Simulation summary

## Hf3Ta2NbC6 (space group P3m1), V substituting for Ta (site 1 of 2), 1 in 6
hybrid DFT (HSE06) results
remark: doubtful: it includes the strain energy of another functional's geometry
substitutional energy: 1.0 eV

## MgTe (space group P42/mnm), Cu_i× defect, Mg-rich limit, 32-atom supercell
DFT (LDA) results
remark: doubtful: it includes the strain energy of another functional's geometry
ΔEf: 2.2 eV

## ScAu2Zn (space group Fm-3m)
r2SCAN+D3(BJ)-ATM results
D(E) averaged from about 0.2 eV below to about 0.2 eV above EF: 0.460 states/eV per atom
average Fermi velocity: 7.765 10⁵ m/s

## rutile SnO2
hybrid DFT (HSE06) results
calculated largest energy gap near the Fermi level: 2.931 eV
calculated energy gap between occupied and unoccupied states: 2.931 eV
measured: band gap 3.6 eV (n-type)

## Sb2S3 (space group P-1), Br_S defect (site 1 of 6), sublattice concentration 1/24
r2SCAN+D3(BJ) results
substitutional energy: 0.5 eV

## Na2AgCl3 (space group C2/m)
DFT (LDA) results
cell volume per atom: 20 A^3/atom

## Ta3B4 (space group Immm), Fe_Ta defect (7-fold site), sublattice concentration 1/15
DFT (r2SCAN) results
substitutional energy: 1.8 eV

## MgScAlO4 (space group Imma), Sc_Al× defect, periodic cell with 28 atoms
DD-RSH-CAM results
calculated largest energy gap near the Fermi level: 7.894 eV
calculated energy gap between occupied and unoccupied states: 7.894 eV

## CaAg2In5 (space group Immm), Zn_Ag defect, sublattice concentration 1/6
DFT (LDA) results
remark: doubtful: it includes the strain energy of another functional's geometry
substitutional energy: 0.4 eV

## La2Pd2O5 (space group P42/m), In substituting for Pd, 1 in 8
hybrid DFT (HSE06) results
substitutional energy: 0.0 eV

## CsSbF4 (100) surface (space group C2), 7.5 Å slab
hybrid DFT (HSE06) results
calculated Eg^dir: 5.769 eV

## Hg3Zn3S4Se2 (space group Cm), Ga_Hg defect (site 2 of 3), sublattice concentration 1/9
hybrid DFT (HSE06) results
calculated largest energy gap near the Fermi level: 1.135 eV
calculated energy gap between occupied and unoccupied states: 0.000 eV

## IrRh2Al3 (110) surface (space group P4/mmm), 8.4 Å slab
hybrid DFT (HSE06) results
D(E) averaged from about 0.2 eV below to about 0.2 eV above EF: 0.318 states/eV per atom

## CaSnO3 (space group R-3), Ba_Ca defect, sublattice concentration 1/6
hybrid DFT (HSE06) results
calculated largest energy gap near the Fermi level: 4.558 eV
calculated energy gap between occupied and unoccupied states: 4.558 eV
measured: undoped CaSnO3 (R-3): band gap 4.4 eV (powder, optical absorption)

## Y2CoZn (110) surface (space group P4/mmm), 7.2 Å slab
BLYP results
highest spin moment of any atom: 0.001 μ_B

## IrNi5 (space group Cm)
DFT (r2SCAN) results
remark: without LO-TO splitting
ω_max(Γ): 281 1/cm

## BaCuP2O7 (space group P-1), V_O× defect (site 2 of 7), periodic cell with 44 atoms
hybrid DFT (HSE06) results
largest host-atom relaxation distance: 0.334 angstrom

## Ti4Ta4W3 (space group C2/m), (110) surface, 4.5 Å film
DFT (PBEsol) results
D(E) averaged from about 0.2 eV below to about 0.2 eV above EF: 1.406 states/eV per atom

## MgSc2Pd4Sn (space group R-3m), (11-20) surface, 6.8 Å film
DFT (PBEsol) results
surface energy σ: 1.3 J m⁻²

## Nb4AlC2As (space group P-6m2), neutral Nb vacancy (site 1 of 2), 32-atom cell, from the pure elements
DFT (PBEsol) results
ΔEf: 3.5 eV

## InAlSe3 (space group R3m), two-dimensional structure, 1-layer slab
DFT (LDA) results
remark: doubtful
electron affinity: 5.3 eV

## BaRa3Te4 (space group Pm-3m)
HSEsol+SOC results
hole effective mass mh* harmonically averaged over directions: 0.327 m_e
G_VRH: 17.07 GPa
VRH-averaged elastic modulus E: 43.36 GPa
highest phonon frequency at q = 0 for the cell used in the calculation: 94.44 1/cm
mixing energy relative to RaTe and BaTe in the Fm-3m structure: 4.757 meV per atom
ν (Hill average): 0.270

## TiPt (110) surface (space group P4/mmm), 5.9 Å slab
MEAM (force field) results
surface energy σ: 2.9 J m⁻²

## Fe8MnSi15 (space group I4mm)
DFT (PBEsol) results
D(E) averaged from about 0.4 eV below to about 0.4 eV above EF: 0.403 states/eV per atom
spin polarisation in the vicinity of the Fermi level: 6.27 %
highest spin moment of any atom: 2.925 μ_B

## NbVO5 (space group P4/nmm), (100) surface, 10.2 Å film
hybrid DFT (HSE06) results
calculated Eg^dir: 3.448 eV

## Y2NiIn, (110)-oriented film, approximately 7 Å thick, indexed in the ordered unit cell, with Ga on the outermost In sites
DFT (PBEsol) results
calculated energy band gap: 0.0 eV

## Li2HCl (space group R-3m)
DFT (PBEsol) results
remark: without LO-TO splitting
ω_max(Γ): 752 1/cm

## Ti2As (space group Pnma), (001) surface, 16.3 Å film
r2SCAN+SOC results
D(E) averaged from about 0.2 eV below to about 0.2 eV above EF: 0.852 states/eV per atom

## lambda-Fe2W
DFT (PBEsol) results
remark: doubtful: the average over energy may be far from the value at the Fermi level itself, and can even change the other way
D(E) averaged from about 0.4 eV below to about 0.4 eV above EF: 1.181 states/eV per atom
spin polarisation in the vicinity of the Fermi level: 6.88 %

## TiPtS2Se2 (space group Pm), Se_Pt× defect, 24-atom supercell, elemental reference states
hybrid DFT (HSE06) results
remark: doubtful: it includes the strain energy of another functional's geometry
ΔEf: 2.5 eV

## InGaZnO4 (space group R3m), Ir_Ga defect, sublattice concentration 1/4
DSH results
remark: doubtful
calculated largest energy gap near the Fermi level: 2.764 eV
measured: undoped InGaZnO4 (R-3m): band gap 3.27 eV (powder, optical gap)

## Rh2Ni3, (0001) film, about 10 Å thick ({111} on the underlying cubic axes)
hybrid DFT (HSE06) results
calculated energy band gap: 0.0 eV